How well do first-principles methods describe Ta4SiTe4 (Pbam)?

Volume
- experiment: 25.67 Å³/atom (diffraction)
- calculated, r2SCAN+rVV10: 26.18 Å³/atom
- calculated, DFT (r2SCAN): 27.89 Å³/atom